SnGe2 (P-3m1), (10-11) surface, 3.4 Å film, hydrogen-capped / PBEsol+D3(BJ) / E_vac − E_CBM: 4.06 eV
AgRhBaAs2 (I-4m2) / GGA-PBE / unit-cell edge length a: 4.424 Å / lattice parameter c: 11.70 Å / density: 7.219 g cm⁻³ / average nearest-neighbour interatomic distance: 2.767 Å / smallest interatomic separation: 2.580 Å
CdPbTe2 (R3m) / PBEsol+D3 / harmonic mean of the directional hole effective masses: 0.399 m_e
Ni3CoMoV (C2) / PET-OMat-S (machine-learned potential) / bulk modulus B0: 214 GPa
hcp Mg / DFT-LDA / volume per atom: 21.6 Å^3/atom; vs observed: volume = 23.79 Å³/atom (diffraction)
zinc-blende AlAs, (110) surface, 4.1 Å film / GGA-PBE / average nearest-neighbour interatomic distance: 2.414 Å / slab thickness between the outermost nuclei: 2.484 Å / smallest interatomic separation: 2.414 Å
NbSi3C4 (P3m1), B atom occupying a C lattice site (B_C) (site 2 of 4), 1 in 16 / LAK (remark: doubtful: it includes the strain energy of another functional's geometry) / substitution energy: 0.87 eV
ordered Cs0.5K0.5Br (R-3m), (11-20) surface, 7.5 Å film / SCAN / E_vac − E_CBM: 1.28 eV
Cd5Se2Te3 (Cm), Bi substituting for Te (site 1 of 3), 1 in 9 / DFT-LDA (remark: doubtful: the moment doesn't fit the electron count, so bands are partly filled on this k-mesh) / M_tot per cell: 0.597 μ_B / largest on-site spin moment: 0.248 μ_B
HfSiC2 (P3m1), neutral C vacancy defect (v_C) (site 3 of 6), 36-atom cell, from the pure elements / revPBE (remark: doubtful: it includes the strain energy of another functional's geometry) / defect formation energy: 1.53 eV
ordered Ge0.5Si2.5N4 (R-3m), neutral Ge antisite on the Si site (Ge_Si) (4-fold site), 28-atom cell / GGA-PBEsol / mean outward relaxation of the nearest neighbours around the defect: 0.067 Å / largest host-atom relaxation distance: 0.080 Å
InGaAl2O6 (Cm), N substituting for O (next to 2 Al, 1 Ga and 1 In), 1 in 18 / GGA-PBEsol / M_tot per cell: 1 μ_B / largest on-site spin moment: 0.431 μ_B
ScLaSi2O7 (C2), neutral Si vacancy defect (v_Si), 33-atom cell / GGA-PBE / calculated largest energy gap near the Fermi level: 2.728 eV / calculated energy gap between occupied and unoccupied states: 0.938 eV
ordered Cd0.5Zn0.5Te (P3m1), Hg atom occupying a Cd lattice site (Hg_Cd) (site 3 of 3), 1 in 12 / GGA-PBEsol / substitution energy: 0.51 eV
Sc2InAl2N5 (C2/m), (110) surface, 5.9 Å film / GGA-PBE / average nearest-neighbour interatomic distance: 1.930 Å / slab thickness between the outermost nuclei: 5.348 Å / smallest interatomic separation: 1.856 Å
GaInCd3GeO8 (Cm) / r²SCAN (remark: doubtful: it includes the strain energy of another functional's geometry) / formation energy: -1.53 eV per atom
rock-salt LuN, (001) surface, 9.5 Å film / PBE+rVV10L / E_vac − E_CBM: 3.13 eV
ordered Sc0.5In0.5N (R-3m), (11-20) surface, 8.2 Å film / r²SCAN / average nearest-neighbour interatomic distance: 2.174 Å / slab thickness between the outermost nuclei: 6.455 Å / smallest interatomic separation: 2.078 Å
AgInI2 (I4/mcm) / GGA-PBEsol / volume per atom: 31.3 Å^3/atom
W3TaS6Te2 (P3m1), neutral Te vacancy defect (v_Te) (next to 3 W), 36-atom cell / GGA-PBE (remark: doubtful) / density of states N(E) averaged over approximately EF ± 0.4 eV: 0.264 states/eV per atom
RuLaSr2O6 (R-3) / r²SCAN / net spin moment: 0.30 μ_B/atom
MgF2 (Imma), Bi atom occupying a Mg lattice site (Bi_Mg), 1 in 8 / r²SCAN / M_tot per cell: 1 μ_B / largest on-site spin moment: 0.431 μ_B
Ti2PtNiSi2 (Pmn21), (100) surface, 5.6 Å film / r²SCAN / surface energy: 2.54 J m-2
ordered BiTa0.5Nb0.5O4 (Pm) / GGA-PBEsol (remark: doubtful: the cell and its end members may not have kept one structure) / alloy formation enthalpy from the Pmn21 parent compounds BiTaO4 and BiNbO4: -0.515 meV/atom